First-principles data

MACE-MPA-0 (machine-learned potential) run on tetragonal MgHfRh₄Zn₂ (P4/mmm, No. 123), ordering with P4/mmm symmetry, 67% of pairs unlike finished: average volume per atom = 14.9 Å³ per atom
DFT (r2SCAN) run on orthorhombic Mn₂PtAl₃ (Pmmm, No. 47), up-up-down-down magnetic structure (remark: doubtful: it relaxed to a cell whose proportions differ from the given one's by over 8%) finished: average volume per atom = 13.9 Å³ per atom
hybrid DFT (HSE06) run on orthorhombic Ga₄AlInN₆ (Cmmm, No. 65) finished: average volume per atom = 9.8 Å³ per atom
r2SCAN+rVV10 run on C3H3IO2 (Cmce), at 1.5 GPa finished: average volume per atom = 11.9 Å³ per atom [expt.: C3H3IO2 (Cmce) at ambient pressure: volume 13.97 Å³/atom (213 K, diffraction)]
DFT (r2SCAN) run on trigonal Fe₅Sn (P3̄m1, No. 164), under biaxial strain of -1.5% in the (0001) plane finished: average volume per atom = 13.0 Å³ per atom
DFT (r2SCAN) run on rhombohedral Hg₃Zn₄Te₇ (R3m, No. 160) finished: average volume per atom = 31.5 Å³ per atom
DFT (PBEsol) run on orthorhombic La₃CeCu₂O₈ (Amm2, No. 38), at p = 2 GPa finished: average volume per atom = 13.4 Å³ per atom
r2SCAN+D3(BJ)-ATM run on triclinic ordered Zr₀.₅Ti₁.₅B (P1̄, No. 2), under biaxial strain of -1.5% in the (100) plane finished: average volume per atom = 13.5 Å³ per atom
DFT (PBEsol) run on orthorhombic aluminum arsenate (AlAsO₄) (C222₁, No. 20), under biaxial strain of -2% in the (001) plane finished: average volume per atom = 14.9 Å³ per atom [expt.: unstrained AlAsO4 (P3121): volume 13.66 Å³/atom (diffraction)]
DFT (PBEsol) run on Ba2IrZnO6 (Fm-3m) finished: average volume per atom = 13.1 Å³ per atom
BEEF-vdW run on orthorhombic Ca₂CdZnSe₄ (Amm2, No. 38) finished: average volume per atom = 31.6 Å³ per atom
PBEsol+D3 run on cubic lead sulfide (PbS) (Pm3̄m, No. 221), at p = 6 GPa finished: average volume per atom = 20.8 Å³ per atom [expt.: PbS (Fm-3m) at ambient pressure: volume 26.06 Å³/atom (250 K, diffraction)]
rev-vdW-DF2 run on 1T-PtS2 (P-3m1) finished: average volume per atom = 18.1 Å³ per atom [expt.: volume 18.26 Å³/atom (diffraction)]
DFT (PBEsol) run on Sc3Rh2Pt (P4/mmm) (remark: doubtful: the k-mesh, or the interpolation on it, may be too coarse) finished: average volume per atom = 16.6 Å³ per atom
PET-MAD-S 1.6 (machine-learned potential) run on cubic BeZn₃Se₄ (P4̄3m, No. 215), under uniaxial strain of +3% in the [001] direction finished: average volume per atom = 21.4 Å³ per atom
DFT (PBEsol) run on tetragonal Hf₃Sn₂ (P4/mbm, No. 127) finished: average volume per atom = 21.5 Å³ per atom
DFT (PBEsol) run on cubic Mg₆Si₂NF (Fm3̄m, No. 225), under biaxial strain of +0.8% in the (111) plane finished: average volume per atom = 15.7 Å³ per atom
r2SCAN+D3(BJ) run on monoclinic VSSe (Cm, No. 8), ferromagnetic configuration finished: average volume per atom = 18.8 Å³ per atom
DFT (PBEsol) run on monoclinic Ge₄SSe₂Te (P2/m, No. 10), at p = 4.5 GPa finished: average volume per atom = 20.6 Å³ per atom
WC run on tetragonal BaSrFe₂O₆ (P4/mmm, No. 123), parallel spins finished: average volume per atom = 11.5 Å³ per atom
DFT (PBEsol) run on orthorhombic Ta₅Fe (Cmmm, No. 65), antiferromagnetic order between adjacent (110) planes finished: average volume per atom = 16.4 Å³ per atom
PET-MAD-S 1.6 (machine-learned potential) run on monoclinic Rh₂Pt₄In₇Sn (Pm, No. 6), under uniaxial strain of -1.6% in the [100] direction finished: average volume per atom = 20.8 Å³ per atom
PET-OMat-S (machine-learned potential) run on trigonal Sr₃NiSb₂O₉ (P3̄m1, No. 164) finished: average volume per atom = 13.2 Å³ per atom
hybrid DFT (HSE06) run on Ga2Al8P4Sb5As (C2), -1% biaxial strain in the (001) plane finished: average volume per atom = 24.5 Å³ per atom
PET-OMat-S (machine-learned potential) run on TiCoGe (Pnma) finished: average volume per atom = 13.9 Å³ per atom
DFT (r2SCAN) run on hexagonal scandium phosphide (ScP) (P6̄m2, No. 187) finished: average volume per atom = 19.6 Å³ per atom [expt.: ScP (Fm-3m): volume 18.74 Å³/atom (diffraction)]
Stillinger-Weber (force field) run on monoclinic Cd₃Hg₂ZnTe₆ (Cm, No. 8), under biaxial strain of -1.5% in the (001) plane finished: average volume per atom = 32.3 Å³ per atom
MACE-MPA-0 (machine-learned potential) run on tetragonal NaTbO₂ (I4₁/amd, No. 141) finished: average volume per atom = 14.2 Å³ per atom
hybrid DFT (HSE06) run on trigonal Cr₄Zn₂CP (P3̄m1, No. 164) (remark: doubtful: it relaxed to a cell whose proportions differ from the given one's by over 8%) finished: average volume per atom = 13.7 Å³ per atom
DFT (PBEsol) run on trigonal IrCo₂ (P3̄m1, No. 164), under biaxial strain of +1.6% in the (0001) plane finished: average volume per atom = 12.2 Å³ per atom
SevenNet-l3i5 (machine-learned potential) run on monoclinic MgGaSiN₃ (Cc, No. 9) finished: average volume per atom = 11.1 Å³ per atom
DFT (r2SCAN) run on hexagonal SrPtZn₄ (P6̄m2, No. 187) finished: average volume per atom = 18.4 Å³ per atom